DFT results

At the GGA-PBE level, YMn₄Fe₄Ga₄ intermetallic in I4/mmm shows a formation enthalpy of -0.12 eV atom⁻¹.
At the r²SCAN level, LaNi₂Sn₂ intermetallic in I4/mmm shows a formation enthalpy of -0.54 eV atom⁻¹.
At the r2SCANh level, Li2ZnO2 in P2/m shows a formation enthalpy of -1.80 eV atom⁻¹.
According to r²SCAN, Nb2CuGa3 in Cmcm has a formation enthalpy of -0.40 eV atom⁻¹.
According to r²SCAN, YPd2Be2 in I4/mmm has a formation enthalpy of -0.60 eV atom⁻¹.
At the r2SCAN+U level, MnTcO₃ (manganese technetium oxide) in R3c shows a formation enthalpy of -1.86 eV atom⁻¹.
As measured, PON (alloy, I-42d) has a formation enthalpy of -371.7 kJ/mol (298 K, high-temperature solution calorimetry in sodium molybdate melt). At the GGA-PBE level, PON in C2 shows a formation enthalpy of -1.08 eV atom⁻¹.
At the r²SCAN level, HfTa₂O₆F₂ in Cm shows a formation enthalpy of -3.41 eV atom⁻¹.
According to r²SCAN, PaON in F4̄3m has a formation enthalpy of -3.01 eV atom⁻¹.
According to r²SCAN, YHf₄TaGa₄ intermetallic in Pm has a formation enthalpy of -0.44 eV atom⁻¹.
According to r²SCAN, Ni₃VTe₄ (nickel vanadium telluride) in P4̄3m has a formation enthalpy of -0.26 eV atom⁻¹.
According to r2SCAN+rVV10, LiAl(OH)₄ in P2₁ has a formation enthalpy of -1.83 eV atom⁻¹.
According to r²SCAN, Ca2BN2(N3) in I-4m2 has a formation enthalpy of -0.83 eV atom⁻¹.
According to GGA-PBE, HoRhO₃ (holmium rhodium oxide) in Pnma has a formation enthalpy of -2.17 eV atom⁻¹.
At the r2SCAN+U level, Mg3CoO4 in R-3m shows a formation enthalpy of -2.59 eV atom⁻¹.
According to r²SCAN, ScTiPt₂In intermetallic in P4₂/mnm has a formation enthalpy of -1.00 eV atom⁻¹.